First-principles data

CuPt-ordered InAlP2 in R3m, rhombohedral, -3% equibiaxial strain in (0001), other strain components zero
functional: DSH
calculated min. direct gap: 2.651 eV
expt.: Al0.5In0.5P (alloy, F-43m): smallest direct gap 2.61 eV (film, 6e+17 carriers per cm³, p-type cladding layer in laser structure, photoreflectance)

monoclinic copper aluminum selenide (CuAlSe2) in Pm, monoclinic, 0.5 GPa
functional: rVV10
softest optical mode frequency at q = 0 (negative if unstable): 19.28 cm⁻¹

monoclinic zinc nitride (ZnN6) in P2_1/c, monoclinic, uniaxial [010] strain of +1.5%
functional: HSE06+D3(BJ)
volume per atom: 14.0 Å³/atom

trigonal Mg2Zn2S3Se in P3m1, trigonal, uniaxial [11-20] strain of -1%
functional: GGA-PBEsol
energy difference ΔE with respect to the unstrained lattice: 0.445 meV atom⁻¹
σ_uniaxial (tensile > 0): -0.660 GPa

cubic palladium silver boride (Pd6Ag2B) in Fm-3m, cubic
functional: GGA-PBEsol
electrical resistivity at 300 K: 3.5 μΩ·cm

YZrZn2 in Amm2
functional: BEEF-vdW
density of states within about 0.2 eV of the Fermi energy: 1.293 states/eV per atom
average Fermi velocity: 2.154 10⁵ m/s

Sc2LiGa in I4/mmm
functional: HSE06
calculated E_gap: 0.00 eV

rhombohedral InAl4P4Sb in R3m, rhombohedral
functional: LDA
bulk elastic modulus: 76 GPa

wurtzite AlAs in P63mc, +2.4% uniaxial strain along [0001]
functional: GGA-PBEsol
remark: without LO-TO splitting
ω_max(Γ): 349 cm⁻¹
expt.: unstrained AlAs (zinc blende, F-43m): highest zone-centre phonon 363 cm⁻¹ (Raman)

rhombohedral LiSiNO in R3m, rhombohedral
functional: GGA-PBEsol
conduction-band effective mass: 0.48 mₑ

orthorhombic Zn2Hg2SSeTe2 in Fmm2, orthorhombic
functional: Stillinger-Weber (force field)
transverse sound velocity vt of the polycrystalline aggregate: 1.764 km s⁻¹
Debye temperature from elastic constants: 196.2 K

rhombohedral lithium sodium indium chloride (Li2NaInCl6) in R3, rhombohedral, -2.4% equibiaxial strain in (10-10), other strain components zero
functional: r²SCAN
remark: without LO-TO splitting
ω_max(Γ): 303 cm⁻¹

Pb2AlNbO6 in Pmm2
functional: r²SCAN
ΔHf: -2.35 eV per atom

In2Ga2S3Te in Cm
functional: r²SCAN
calculated E_gap: 1.18 eV

trigonal S in P3_221, trigonal, [1-100], [11-20] shear strain component = +3.6%
functional: r2SCAN+D3(BJ)
softest optical mode frequency at q = 0 (negative if unstable): 22.19 cm⁻¹

tetragonal zinc lead phosphide (ZnPbP2) in I-42d, tetragonal, ε_biax = +1% in the (001) plane
functional: HISS
calculated min. direct gap: 0.926 eV
energy difference ΔE with respect to the unstrained lattice: 1.610 meV atom⁻¹
average in-plane stress (tensile positive): 1.094 GPa

orthorhombic indium gallium aluminum phosphide (In2Ga4AlP7) in Imm2, orthorhombic, uniaxial [100] strain of -1%
functional: LDA
calculated min. direct gap: 1.133 eV

BaV2P2 in I4/mmm
functional: LDA
ΔHf: -0.92 eV per atom

orthorhombic hafnium zirconium titanium oxide (HfZr2TiO8) in Cmm2, orthorhombic
functional: GGA-PBEsol
ΔHf: -3.36 eV per atom

tetragonal V2In intermetallic in I4/mmm, tetragonal
functional: GGA-PBEsol
density of states within about 0.2 eV of the Fermi energy: 0.711 states/eV per atom
average Fermi velocity: 3.436 10⁵ m/s
VRH shear modulus G: 91.07 GPa
Young's modulus (Voigt–Reuss–Hill average): 226.5 GPa
elastic stiffness constant C11: 248.0 GPa
elastic stiffness constant C12: 118.8 GPa

ilmenite-type NaNbO3, +2% equibiaxial strain in (0001), other strain components zero
functional: r²SCAN
softest optical mode frequency at q = 0 (negative if unstable): 157.0 cm⁻¹
ε∞ (isotropic average): 3.727
polarization-averaged long-wavelength refractive index: 1.931
optical birefringence (extraordinary minus ordinary): -0.394

trigonal InGa3Te3S in P3m1, trigonal
functional: PET-OMAD-S+D3(BJ) (machine-learned potential)
remark: without LO-TO splitting
ω_max(Γ): 291 cm⁻¹

Y2La2ON3 in Pm
functional: GGA-PBEsol
softest optical mode frequency at q = 0 (negative if unstable): 105.5 cm⁻¹

cubic gold tantalum telluride (Au3TaTe4) in P-43m, cubic
functional: GGA-PBEsol
remark: doubtful: two programs disagree under PBEsol
conduction-band effective mass: 0.92 mₑ